First-principles data

r2SCAN+U gives NiFeOF3 (space group Pmmm) an average volume per atom of 11 Å3/atom.
PBE gives MgNiMn2F8 (space group Immm) an average volume per atom of 12 Å3/atom.
r2SCANh gives LiYCl4 (space group I41/a) an average volume per atom of 22 Å3/atom.
r2SCAN+rVV10 gives aluminium trichloride (space group P21/c) an average volume per atom of 27 Å3/atom. Measurements on AlCl3 (C2/m) find a volume of 22.09 Å³/atom (diffraction).
HSE06+D3 predicts that TlO (space group R-3m) has an average volume per atom of 16 Å3/atom.
r2SCAN gives CuSrF4 (space group Cmc21) an average volume per atom of 14 Å3/atom. Experimentally, CuSrF4 (I4/mcm) has a volume of 14.16 Å³/atom (diffraction).
PBE gives MgP2O6 (space group I-42m) an average volume per atom of 20 Å3/atom.
r2SCAN+rVV10 gives YTl5S4 (space group P2/m) an average volume per atom of 28 Å3/atom.